## W2CoAl5 in P4/mmm, No. 123, gallium replacing aluminum (next to 8 Al and 4 W), sublattice concentration 1/20
DFT (PBEsol) results
DOS near EF (about ±0.4 eV): 0.488 states/eV per atom
near-EF spin polarization: -41.26 %
total magnetic moment per cell: 6.427 Bohr magnetons
largest atomic spin magnetic moment: 1.254 Bohr magnetons

## BaSnS2, (010) film, about 12 Å thick, with Sr for the outermost Ba
DFT (PBEsol) results
calculated smallest direct gap: 1.732 eV

## pyrite-type RuS2 in Pa-3, I substituting for S, 1 in 32
DFT (r2SCAN) results
a-axis lattice constant: 5.664 Å
mean dopant-site bond length (CN = 4): 2.495 Å
change in average atomic volume: 1.652 %

## (0001)-oriented ilmenite MgTiO3 surface, film thickness 9.4 Å
rigid-ion Morse (force field) results
surface energy: 2.23 J/m²

## β-Co
DFT (PBEsol) results
a-axis lattice constant: 3.466 Å
mass density: 9.397 g/cm3
average nearest-neighbor distance: 2.451 Å
shortest nearest-neighbor distance: 2.451 Å
experiment: a = 3.54 Å, density = 8.8 g/cm³ (fcc, 298 K)

## CrTaO4 in Cmmm, (100) surface, 9.7 Å film
vdW-DF-C09 results
DOS near EF (about ±0.2 eV): 0.408 states/eV per atom
near-EF spin polarization: 67.44 %
largest atomic spin magnetic moment: 2.925 Bohr magnetons

## ordered Sn0.25Si0.25Ge0.5 in Pm, No. 6
DFT (PBEsol) results
DOS near EF (about ±0.4 eV): 0.074 states/eV per atom

## BiSbTe3 in P1, neutral Bi vacancy (site 1 of 3), 30-atom cell, from the pure elements
DFT (LDA) results
remark: doubtful: it includes the strain energy of another functional's geometry
defect formation energy: 2.09 eV